[HSE06] Sr5B4TeO14 [P4/mnc]: calculated direct gap Eg^dir = 4.99 eV, calculated fundamental gap including spin–orbit effects = 4.83 eV, volumetric mass density = 4.54 g/cm³, signed distance to the hull of all other phases (positive above) = 5 meV atom⁻¹
[HSE06] Mg2NbN3 [C2/c]: calculated direct gap Eg^dir = 2.52 eV, calculated fundamental gap including spin–orbit effects = 1.94 eV
[HSE06] Zr8Mo4O16(NO4)(PO4)7 [P1]: calculated direct gap Eg^dir = 4.70 eV, calculated fundamental gap including spin–orbit effects = 4.69 eV, volumetric mass density = 3.33 g/cm³, signed distance to the hull of all other phases (positive above) = 34 meV atom⁻¹
[HSE06] CdAlSbS [Cc]: calculated direct gap Eg^dir = 1.77 eV, calculated fundamental gap including spin–orbit effects = 1.62 eV
[HSE06] LaAuO [P4/nmm]: calculated direct gap Eg^dir = 0.86 eV
[r2SCAN+U+rVV10] byströmite (magnesium antimonate): calculated direct gap Eg^dir = 2.16 eV, calculated fundamental gap including spin–orbit effects = 2.17 eV; vs lab value: optical gap 4.05 eV (the middle of three measurements from 3.86 to 4.3 eV, at an unstated temperature), optical gap 4.3 eV (powder, optical)
[HSE06] Pb2SeS [R-3m]: calculated direct gap Eg^dir = 0.76 eV, calculated fundamental gap including spin–orbit effects = 0.22 eV; vs lab value: PbS0.5Se0.5 (alloy, Fm-3m): band gap 0.33 eV (300 K)
[HSE06] PrInO3 [Pnma] (remark: 4f levels left out): calculated direct gap Eg^dir = 4.28 eV, calculated fundamental gap including spin–orbit effects = 4.28 eV